Computed values

1. LaLi (#221): PET-OMAD-S (machine-learned potential) (remark: without LO-TO splitting) highest zone-center phonon 293 cm⁻¹
2. Ni2Cu3Al2 (#160), under biaxial strain of -3% in the (0001) plane, other dimensions fixed: PET-OMat-S (machine-learned potential) energy relative to the unstrained cell 22.70 meV/atom, mean in-plane stress, positive in tension -10.68 GPa
3. LaYSc2O6 (R32): SevenNet-l3i5+D3(BJ) (machine-learned potential) lowest optical phonon at the zone centre (negative if imaginary) -140.6 cm⁻¹
4. Cs3YbF6 (#225): DFT-PBE density 4.530 g/cm³, lattice constant a 10.02 Å
5. NaSnP (#186): DFT-PBEsol shear modulus (Hill average) 20.66 GPa, Young's modulus (Hill average) 51.51 GPa, elastic constant C11 83.54 GPa, elastic constant C12 20.45 GPa, elastic constant C13 16.42 GPa
6. Al3PAs2 (P3m1): GW (G0W0 from PBE) theoretical smallest direct gap 2.800 eV
7. BiIn3O6 (#146): PW91 electron effective mass 0.93 electron masses
8. TiZr3O8 (#139): DFT-r2SCAN (remark: doubtful) hole mass (harmonic mean over directions) 0.720 m_e
9. Ta2Co3Sb4 (#194): DFT-PBE lattice constant a 8.772 Å, lattice constant c 5.435 Å
10. In3Al5N8 (#156), under +2.25% shear between [1-100] and [0001]: PET-OMat-S (machine-learned potential) energy relative to the unstrained cell 1.444 meV/atom, shear stress 1.611 GPa
11. CsRb3F2Br2 (#139): DFT (LDA) electron effective mass 0.40 electron masses
12. HfZr2S6, two-dimensional structure, +1.5% in-plane uniaxial strain perpendicular to the shortest lattice vector: DFT-PBEsol transverse strain in the plane -0.260 %
13. MgCdPCl (#25): PET-OMat-S (machine-learned potential) volume 27.4 Å³ per atom
14. PbGeCSi (#156): B3PW91 (remark: doubtful: the step to a band edge, which was taken from another method's bands, may not hold here) theoretical band gap 0.00 eV
15. Sr6SnPbO2 (Fm-3m), on the lattice of Ca6SnPbO2: SevenNet-0 (machine-learned potential) shear modulus (Hill average) 43.10 GPa, Young's modulus (Hill average) 114.6 GPa, elastic constant C11 184.8 GPa, elastic constant C12 75.11 GPa, elastic constant C44 36.66 GPa, Poisson's ratio (Hill average) 0.329
16. K2PdC2 (#164): DFT-HSE06 theoretical smallest direct gap 2.285 eV; vs observed: smallest direct gap = 2.55 eV (powder, diffuse reflectance)
17. Ni5Zn4Ga (P4/m): DFT-r2SCAN density of states within about 0.2 eV of the Fermi level 0.491 states/eV per atom
18. BaZnF4 (#36), +1% strain along [100], no Poisson relaxation: DFT-PBEsol lowest optical phonon at the zone centre (negative if imaginary) 48.55 cm⁻¹, mean electronic relative permittivity 2.560, long-wavelength refractive index (mean over directions) 1.600; vs observed: unstrained BaZnF4 (Cmc21): refractive index = 1.514 (at 1060 nm, greatest principal value)
19. Nb2O5 (#139): MACE-MPA-0 (machine-learned potential) volume 19.4 Å³ per atom; vs observed: Nb2O5 (C2/c): volume = 11.91 Å³/atom (diffraction)
20. CaBe2Ge2-type PrNi2As2: DFT-PBE lattice constant a 4.227 Å, lattice constant c 9.488 Å
21. MgSnO2 (I4mm): PBE+D3(BJ) theoretical smallest direct gap 2.054 eV
22. ZnSnS2, two-dimensional structure: DFT (LDA) theoretical smallest direct gap 1.742 eV
23. LiO3Cl (#62): DFT-r2SCAN (remark: doubtful: it includes the strain energy of another functional's geometry) formation energy -0.75 eV per atom; vs observed: LiO3Cl (phase not stated): formation enthalpy = -369 kJ/mol (298 K)
24. Zn2CdGa2GeO8 (Cm), -1% uniaxial strain along [010]: WC electron effective mass 0.15 electron masses
25. Mg5ZnO6 (P31m), +3% biaxial strain in the (10-10) plane, other dimensions held: PET-MAD-S 1.6 (machine-learned potential) energy relative to the unstrained cell 17.04 meV/atom, mean in-plane stress, positive in tension 7.363 GPa
26. zinc-blende AlP, biaxial ε_∥ = +0.8%, (001) plane: GW (G0W0 from PBE) theoretical smallest direct gap 3.870 eV; vs observed: unstrained AlP (zincblende, F-43m): smallest direct gap = 3.63 eV (4 K, optical)
27. Li2TeO3 (#9), biaxial ε_∥ = -1%, (100) plane: PBE0@PBE theoretical smallest direct gap 4.957 eV
28. CaMgFe4O8 (#160): DFT-PBE volume 11.3 Å³ per atom
29. SnGe3 (#186), biaxial ε_∥ = -1%, (0001) plane: GFN1-xTB (tight binding) lowest optical phonon at the zone centre (negative if imaginary) 22.96 cm⁻¹
30. ZnSnBr6, two-dimensional structure, under an in-plane biaxial strain of +4%: DFT-HSE06 theoretical band gap 3.12 eV
31. LiHTa2O6 (#146), pressurized to 1.5 GPa: DFT-PBE theoretical smallest direct gap 3.617 eV
32. CdZnHg2Te4 (#111): Stillinger-Weber (force field) lowest optical phonon at the zone centre (negative if imaginary) 56.28 cm⁻¹